- S2Se4Zr3, 2D slab: HSE06@PBE calculated smallest direct gap 2.280 eV
- wurtzite MgTe (P63mc), -4.5% biaxial strain in the (0001) plane, other dimensions held: DFT (LDA) calculated smallest direct gap 2.774 eV [experiment: unstrained MgTe (β, wurtzite, P63mc): band gap = 3.49 eV (direct)]
- O6Sc3Y (R3): DFT (PBE) calculated smallest direct gap 4.372 eV
- SnGeS2 (Pmc21), on the lattice of PbGeS2: GW (G0W0 from PBE) calculated smallest direct gap 1.605 eV
- ordered Sc0.5In0.5N (P4/mmm), ε_[110] = -0.5%, uniaxial: GW (G0W0 from PBE) calculated smallest direct gap 1.248 eV
- ordered Ga0.25Al0.75N (Pm), uniaxial ε_[100] = -3%, ε⊥ = 0: PBE+D3(BJ) calculated smallest direct gap 3.549 eV [experiment: Ga0.25Al0.75N (alloy, wurtzite, P63mc): band gap = 5.25 eV (film, 300 K, deep-UV photoluminescence)]
- PbSc2Te4 (Pnma): r²SCANh calculated smallest direct gap 1.585 eV
- ClFLi2 (P4/mmm): HSE06@PBE calculated smallest direct gap 7.871 eV
- In4GaP5 (Imm2): DFT (LDA) calculated smallest direct gap 0.634 eV [experiment: Ga0.2In0.8P (alloy, F-43m): band gap = 1.54 eV (single crystal, 300 K, direct, absorption)]
- SSeSn (P2/m): GLLB-SC calculated smallest direct gap 1.663 eV
- ClRe3S4 (P-1), +3% biaxial strain parallel to (001): PBE0@PBE calculated smallest direct gap 2.738 eV
- CsInCl2 (Cmcm), +3% shear strain between [100] and [001]: HSE06@PBE calculated smallest direct gap 2.657 eV